Computed values

We ran DFT-PBEsol on TaPdCu4 (F-43m) (remark: without LO-TO splitting) and found that its maximum zone-center phonon frequency (no LO-TO splitting) is 391 cm-1. We ran hybrid DFT (HSE06) on Ca2AgCd (P4/mmm) (on the lattice of Ca2AgIn) and found that its DOS near E_F (about ±0.2 eV) is 0.688 states/eV per atom and its ⟨v_F⟩ is 5.959 10⁵ m/s. We ran WC on ScMnNiPt (F-43m) and found that its DOS near E_F (about ±0.2 eV) is 0.669 states/eV per atom, its ⟨v_F⟩ is 4.766 10⁵ m/s, its DOS spin polarization near E_F is -18.75 % and its max. atomic spin moment m_s is 3.833 Bohr magnetons. We ran DFT (r2SCAN) on Ag2HgSnS2Se2 (Fmm2) (+2.4% biaxial strain in the (001) plane) and found that its unit-cell parameter a is 8.425 Å, its lattice parameter b is 8.660 Å, its c-axis lattice parameter is 11.71 Å, its mass density is 5.888 g/cm³, its mean nearest-neighbor separation is 2.521 Å and its shortest Hg nearest-neighbour distance is 2.652 Å. When ScAuO2 (R-3m) is calculated with r2SCANh, the computed lowest direct bandgap is 2.986 eV. When Cu2GeS3 (Imm2) (+2.4% uniaxial strain along [001]) is calculated with DFT (r2SCAN), the energy difference ΔE with respect to the unstrained lattice is 1.880 meV per atom and the uniaxial stress (tension positive) is 1.427 GPa. We ran DFT (r2SCAN) on ordered CaS0.25Se0.75 (Cmmm) and found that its lowest zone-center optical phonon frequency (negative if imaginary) is 91.77 cm-1, its mean electronic dielectric constant ε_∞ is 4.963 and its static refractive index n(0) averaged over directions is 2.228. When ordered SrBr1.5Cl0.5 (P-4m2) is calculated with DFT (LDA), the bulk modulus B_0 is 38 GPa. We ran r2SCAN+D3(BJ)-ATM on BaAu5 (P6/mmm) and found that its DOS near E_F (about ±0.4 eV) is 0.396 states/eV per atom. When ordered AlAs0.25Sb0.75 (Pmm2) is calculated with LAK (remark: doubtful), the harmonic average of the effective mass of holes over crystal directions is 0.234 m_0. We ran PET-OMat-S (machine-learned potential) on Ag5Ge (C2/m) and found that its lowest zone-center optical phonon frequency (negative if imaginary) is 57.89 cm-1. Experimentally, TaAl3 (I4/mmm) has a volume of 15.75 Å³/atom (293 K, diffraction). When D022 tantalum trialuminide is calculated with DFT (LDA), the average volume per atom is 15.2 Å3/atom. We ran mBEEF on YAlF6 (Fm-3m) (-1.5% biaxial strain in the (001) plane) and found that its computed band gap is 7.99 eV. We ran DFT (r2SCAN) on GaAlO2 (R-3m) (+2.4% uniaxial strain along [1-100], other dimensions held) and found that its lowest zone-center optical phonon frequency (negative if imaginary) is 116.1 cm-1. We ran DFT-PBEsol on ordered In0.625Al0.25Ga0.125N (Cm) and found that its formation enthalpy is -0.37 eV per atom. We ran DFT (r2SCAN) on YZr2N3 (P-3m1) and found that its average volume per atom is 12.8 Å3/atom. We ran DFT-PBEsol on Hf4CN3 (Amm2) and found that its bulk modulus B_0 is 242 GPa. We ran r2SCAN+SOC on SrCa2As2 (P-3m1) and found that its CBM effective mass is 0.71 m_0. We ran DFT-PBEsol on Ba2Cd2As2O (I4/mmm) and found that its computed band gap is 0.00 eV. When Ti3Zn2In (P4/mmm) is calculated with hybrid DFT (HSE06), the lowest zone-center optical phonon frequency (negative if imaginary) is 84.34 cm-1. We ran DFT-PBEsol on SrCu2Cd (R-3m) (remark: doubtful) and found that its c-axis resistivity scaling figure of merit (ρ_0λ) is 23.20 10⁻¹⁶ Ω m². When B4PAsSb2 (R3m) is calculated with DFT-PBEsol, the CBM effective mass is 0.34 m_0. When RbK2CuSe2 (I4/mmm) is calculated with DFT-PBEsol, the median optical excitation energy is 4.962 eV. Experiment gives Hg2V2O7 (Pnma) a volume of 12.73 Å³/atom (diffraction). When Hg2V2O7 (C2/m) is calculated with PET-OMAD-S (machine-learned potential), the average volume per atom is 14.5 Å3/atom.